Task: estimate the r2SCAN+rVV10 result for vanadium pentoxide (V2O5) [P4/n].
Answer: shear modulus 39 GPa and Young's modulus 87 GPa

Task: estimate the r2SCAN+rVV10 result for defect chalcopyrite zinc gallium telluride.
Answer: shear modulus 23 GPa and Young's modulus 57 GPa

Q: What does DFT (PBEsol) give for Li5Ga2Al2 [P-3m1]?
A: The shear modulus is 40 GPa and the Young's modulus is 92 GPa.

Q: What does DFT (r2SCAN) give for Ga5N4 [P3m1]?
A: The shear modulus is 79 GPa and the Young's modulus is 204 GPa.

Task: estimate the r2SCAN+rVV10 result for InSiSe3 [R-3].
Answer: shear modulus 19 GPa and Young's modulus 47 GPa

Q: What does DFT (r2SCAN) give for VRuIr6 [Fm-3m]?
A: The shear modulus is 239 GPa and the Young's modulus is 584 GPa.

Task: estimate the DFT (PBEsol) result for MgNb2N3 [P63/mcm].
Answer: shear modulus 203 GPa and Young's modulus 490 GPa

Task: estimate the DFT (r2SCAN) result for AlReO4 [C2/m].
Answer: shear modulus 146 GPa and Young's modulus 369 GPa

Task: estimate the r2SCAN+U result for neodymium oxytungstate (Nd2WO6) [P212121].
Answer: shear modulus 57 GPa and Young's modulus 149 GPa

Q: What does DFT (r2SCAN) give for Sc3ON2 [Immm]?
A: The shear modulus is 157 GPa and the Young's modulus is 376 GPa.

Q: What does DFT (r2SCAN) give for Y2NBr2 [P-3m1]?
A: The shear modulus is 19 GPa and the Young's modulus is 48 GPa.

Task: estimate the r2SCAN+rVV10 result for MnTe [P4/nmm].
Answer: shear modulus 14 GPa and Young's modulus 33 GPa
Measurements on MnTe (F-43m) find a Young's modulus of 34 GPa (film, nanoindentation on the).

Q: What does r2SCAN+U give for CsFeO4 [Pnma]?
A: The shear modulus is 6 GPa and the Young's modulus is 17 GPa.

Q: What does DFT (r2SCAN) give for YSbO4 [P2/c]?
A: The shear modulus is 71 GPa and the Young's modulus is 177 GPa.

Task: estimate the r2SCAN+U result for K14Cu12O13 [Pm-3m].
Answer: shear modulus 11 GPa and Young's modulus 29 GPa

Q: What does r2SCAN+rVV10 give for Ga3AlAs4 [P3m1]?
A: The shear modulus is 46 GPa and the Young's modulus is 115 GPa.